crystal  space group  system  method  calculated band gap [eV]  experiment
KNa4Cl5  R-3m  -  r2SCAN  5.83  -
ordered Bi2Te2Se0.5S0.5  #10  -  HSE06+D3(BJ)  0.44  -
CdSrMgMoO6  F-43m  -  r2SCAN+D3(BJ)  0.99  -
MoN  #194  biaxially strained by +1.2% in the (11-20) plane  HSE06  0.00  unstrained MoN (P63mc): band gap 0 eV (a metal, no gap)
L12 ZrAl3  Pm-3m  at 12 GPa  PBEsol  0.00  ZrAl3 (tetragonal, I4/mmm) at ambient pressure: band gap 0 eV (a metal, no gap)
ordered AcLuTe2.5S0.5  #8  biaxially strained by -2.4% in the (010) plane  HSE06  0.62  -
OsNbSb  #216  -  revTPSS  0.27  -
V2Ba3O8  #166  -  HSE06  5.49  band gap 3.57 eV (powder, UV-vis diffuse reflectance)
La4N2Te3  #15  keeping the La4N2Se3 lattice  optB88-vdW  0.94  -
AlCo2Si  #225  biaxially strained by +1.6% in the (110) plane  HSE06  0.00  -
ordered Hg0.25Zn0.75Se0.25Te0.75  #160  at p = 1 GPa  PBEsol  0.00  -
L12 AlCu3  -  -  r2SCAN+SOC  0.00  -
ordered Zn0.2Cd0.8S0.4Se0.6  #160  biaxially strained by +1% in the (0001) plane  LDA  0.51  -
Sn3SiO8  Immm  -  r2SCAN  2.29  -
AuPtY2  #123  keeping the Ca2PtAu lattice  HISS  0.00  -
GaSb  -  at p = 3 GPa  B3PW91  1.37  GaSb (F-43m) at ambient pressure: band gap 0.67 eV